Calculated properties

| Formula | Space group | Method | Remark | Calculated band-gap energy [eV] | experiment |
|---|---|---|---|---|---|
| rhombohedral Ga4CdAs4S | R3m | HSE06 | - | 1.23 | - |
| triclinic ZrTe7S8O32 | P1 | HSE06 | - | 4.24 | - |
| CsPb2I5 | I4/mcm | HSE06 | - | 2.69 | - |
| tetragonal In5NiPu | P4/mmm | r2SCAN | - | 0.00 | - |
| Sn5V3O12F | P63/m | HSE06 | - | 3.18 | - |
| monoclinic Ti2CrO6 | C2/m | r2SCAN+U | - | 0.06 | - |
| orthorhombic TaCs3O4 | Pnma | HSE06 | - | 5.16 | - |
| NiAs-type magnesium telluride | - | DD-r2SCANH with spin-orbit coupling | - | 1.74 | MgTe (phase not stated): band gap 3.49 eV |
| monoclinic gallium telluride | C2/m | an optimally tuned hybrid with spin-orbit coupling | - | 1.83 | band gap 1.66 eV (monoclinic layered, photoluminescence) |
| orthorhombic AgSbTeO6 | Imma | HSE06 | - | 1.77 | - |
| La2InTe | Cmcm | HSE06 | - | 0.00 | - |
| orthorhombic Sn4ZrCd3Cu8Te8Se8 | Imm2 | HSE06 | - | 0.00 | - |
| rhombohedral Ga2LiKCs4F12 | R-3m | HSE06 | - | 8.84 | - |
| Ca2PbSnTe4 | P4/mmm | HSE06 | without spin-orbit coupling | 0.75 | - |
| trigonal Cu3ErSe3 | P-31m | an optimally tuned hybrid | 4f levels left out | 2.12 | - |
| monoclinic RuSb3O7 | C2 | HSE06 | - | 0.63 | - |